{"compound": "K2NiF4-type Ba2PbO4", "method": "B3LYP", "theoretical energy band gap [eV]": 2.66, "measured": "band gap = 1.7 eV (tetragonal, powder)"}
{"compound": "BaZn2O3", "space_group": "Immm", "method": "DD-r²SCANH with spin-orbit coupling", "theoretical energy band gap [eV]": 4.03}
{"compound": "ordered CdTe0.2Se0.8", "space_group": "P3m1", "method": "DFT-HSE06", "theoretical energy band gap [eV]": 0.86, "measured": "CdTe0.2Se0.8 (alloy, P63mc): band gap = 1.56 eV (film, optical absorption)"}
{"compound": "Cd3BeSe4", "space_group": "I-42m", "method": "DFT-r2SCAN", "theoretical energy band gap [eV]": 1.58}
{"compound": "Ag2CuSbS4", "space_group": "I-4", "method": "DFT-HSE06", "theoretical energy band gap [eV]": 0.88}
{"compound": "CaAu4Si2", "space_group": "Cmmm", "method": "DFT-r2SCAN", "theoretical energy band gap [eV]": 0.00}
{"compound": "Sr2LuBiO6", "space_group": "P2_1/c", "method": "DFT-HSE06", "theoretical energy band gap [eV]": 3.60}
{"compound": "PdTeBr2", "space_group": "P-1", "method": "DFT-HSE06", "theoretical energy band gap [eV]": 1.25}